Computed values

1. Co<sub>4</sub>Si [I4/m, tetragonal], spin-parallel state: DFT-PBEsol computed bandgap 0.00 eV
2. Pd<sub>7</sub>Al<sub>3</sub> [C2/m, monoclinic], under biaxial strain of -2.4% in the (010) plane: hybrid DFT (HSE06) computed bandgap 0.00 eV
3. Nb<sub>3</sub>Cr<sub>2</sub>Mo<sub>4</sub> [P-3m1, trigonal]: hybrid DFT (HSE06) computed bandgap 0.00 eV
4. TaW<sub>3</sub>S<sub>8</sub> [Imm2, orthorhombic], P = 3 GPa: SCAN+rVV10 computed bandgap 0.00 eV
5. TiCoIrAg [P4222]: N12 computed bandgap 0.00 eV
6. CH<sub>6</sub>BF<sub>4</sub>N<sub>3</sub> [R3m, rhombohedral]: GLLB-SC computed bandgap 9.12 eV [experiment: optical gap 6.42 eV (UV transmission cut-off edge)]
7. PbSnTe<sub>2</sub> [P4/mmm, tetragonal], under biaxial strain of -2.25% in the (001) plane: TPSS computed bandgap 0.00 eV
8. MgS [R3m, rhombohedral]: r²SCAN+rVV10 computed bandgap 4.11 eV
9. Ir<sub>2</sub>Te [P6<sub>3</sub>/mmc, hexagonal], cell parameters taken from Pt<sub>2</sub>Te: DFT (r2SCAN) computed bandgap 0.00 eV
10. Ag2B2S3Se [P1], P1 order with 42% unlike pairs: hybrid DFT (HSE06) computed bandgap 2.77 eV
11. Cd<sub>5</sub>Se<sub>4</sub>Te [R3m, rhombohedral], under biaxial strain of +1% in the (11-20) plane: hybrid DFT (HSE06) computed bandgap 0.79 eV [experiment: CdSe0.8Te0.2 (alloy, P63mc): band gap 1.56 eV (film, optical absorption)]
12. Rb2SrSn2S4 [C2/m], +2% biaxial strain in the (001) plane, other dimensions held: GW (G₀W₀@HSE06) computed bandgap 2.00 eV
13. Ca<sub>5</sub>Bi<sub>2</sub>O<sub>2</sub> [P4/mmm, tetragonal], (001)-plane biaxial strain: +3.6%, cell clamped out of plane: GW (G₀W₀@HSE06) computed bandgap 2.27 eV
14. Mn<sub>2</sub>Ru<sub>5</sub>Co [P3m1, trigonal], cell parameters taken from Mn<sub>2</sub>Fe<sub>5</sub>Co: DFT-PBEsol computed bandgap 0.00 eV
15. Rb<sub>2</sub>MnCl<sub>6</sub> [Fm-3m, cubic], spin-parallel state: hybrid DFT (HSE06) computed bandgap 2.09 eV
16. NiSe<sub>2</sub> [P6<sub>3</sub>mc, hexagonal]: HISS computed bandgap 0.00 eV